Simulation summary

[PBEsol] YInGaN3 [C2/m]: mean distance from the Ga site to its 6 nearest neighbours = 2.268 Å
[PBEsol] rutile SnO2 [P42/mnm], +1% biaxial strain in the (001) plane: hole mass (harmonic mean over directions) = 1.432 m_e
[PET-OMAD-S (machine-learned potential)] Cd3MgSe3Te [P3m1]: energy of formation = -0.63 eV/atom
[PBE] CdZnGa4O8 [F-43m]: energy of formation = -1.69 eV/atom
[LDA] PtSn2 [P31m]: density of states within about 0.4 eV of the Fermi level = 0.439 states/eV per atom
[rev-vdW-DF2] Pb2SnO3 [P21/m]: volume = 19.7 Å³/atom
[PET-OMAD-S (machine-learned potential)] Al2NP [P-4m2]: shear modulus (Hill average) = 65.54 GPa, Young's modulus (Hill average) = 167.0 GPa, elastic constant C11 = 231.0 GPa, elastic constant C12 = 44.10 GPa, elastic constant C13 = 95.36 GPa, elastic constant C33 = 174.9 GPa
[PET-OMAD-S (machine-learned potential)] Sn2GeC5 [Pmm2]: volume = 14.6 Å³/atom
[GW (G₀W₀@PBE)] zinc-blende GaN [F-43m]: calculated band gap = 2.46 eV; vs observed: band gap 3.23 eV (cubic, 300 K)
[SCC-DFTB (tight binding)] lonsdaleite Si, uniaxial strain ε = -1.2% along [1-100]: lowest optical phonon at the zone centre (negative if imaginary) = 124.4 cm⁻¹
[r2SCAN] NbSSe, freestanding sheet, under an in-plane biaxial strain of +0.75%: calculated band gap = 0.00 eV
[r2SCAN] CsNaCoO2 [Cccm]: net moment = 0.00 μB/atom
[HSE06] WHfS4 [P-6m2], +0.8% biaxial strain in the (0001) plane (remark: doubtful: the step to a band edge, which was taken from another method's bands, may not hold here): calculated band gap = 0.00 eV
[PET-MAD-S 1.6+D3(BJ) (machine-learned potential)] Ga3PAs2 [P3m1]: elastic constant C44 = 38.39 GPa, Poisson's ratio (Hill average) = 0.242, Vickers hardness (empirical estimate) = 6.602 GPa, longitudinal speed of sound in a polycrystal = 5.067 km/s, transverse speed of sound in a polycrystal = 2.956 km/s, elastic Debye temperature = 350.7 K
[PBEsol] Sr2ZrRuO6 [I4/m]: lattice constant a = 5.629 Å, lattice constant c = 8.073 Å, density = 6.018 g/cm³, mean distance to the nearest neighbour = 2.109 Å, shortest distance from Zr to its first shell of neighbours = 2.063 Å, longest distance from Zr to its first shell of neighbours = 2.065 Å
[LAK] paraelectric LiNbO3 [R-3c]: calculated band gap = 3.11 eV; vs observed: LiNbO3 (R3c): band gap 4.0 eV (approximate)
[PBEsol] SiC [I212121]: bulk modulus = 192 GPa; vs observed: SiC (phase not stated): bulk modulus 224 GPa
[PBEsol] BaSrZr2O6 [P4/mmm]: lattice constant a = 4.162 Å, lattice constant c = 8.323 Å, density = 5.798 g/cm³, mean distance to the nearest neighbour = 2.244 Å
[PBEsol] ordered AlSe0.5S0.5, freestanding sheet: electron affinity = 4.07 eV
[PBE] GeZrO4 [P-4m2]: energy of formation = -2.29 eV/atom
[PBEsol] Pd2Ni2GeSi3 [Pm]: volume = 13.5 Å³/atom
[PBEsol] ZrRuBi [P-62m], at p = 2 GPa: volume = 19.4 Å³/atom
[r2SCAN] NbC [F-43m], -0.75% uniaxial strain along [111]: volume = 14.3 Å³/atom; vs observed: unstrained NbC (Fm-3m): volume 11.16 Å³/atom (diffraction)
[PBE+D4] Ga2AlSbAs2 [I-4m2]: volume = 24.8 Å³/atom
[PBEsol] tetragonal ZnF2, at p = 2.5 GPa: volume = 11.3 Å³/atom; vs observed: ZnF2 (P42/mnm) at ambient pressure: volume 11.56 Å³/atom (diffraction)
[PET-OMat-S+D3(BJ) (machine-learned potential)] ordered W0.5Mo0.5S2 [P-6m2]: energy of formation = -0.98 eV/atom
[r2SCAN] K2Ti3VO9 [C2/m]: net moment = 0.07 μB/atom
[AM05] Zr3TaC4 [Pm-3m]: volume = 12.2 Å³/atom
[r2SCAN] Ga4P2AsSb [P-42m]: energy of formation = -0.37 eV/atom
[PBEsol] gamma'-MoC [P63/mmc]: density of states within about 0.2 eV of the Fermi level = 0.343 states/eV per atom
[PBE] ordered Hf0.5Zr0.5O2 [Pc], (001) biaxial strain, ε = -0.8%: volume = 11.3 Å³/atom
[GFN1-xTB (tight binding)] WMoS2Se2 [P-6m2], +0.5% biaxial strain in the (0001) plane: volume = 18.4 Å³/atom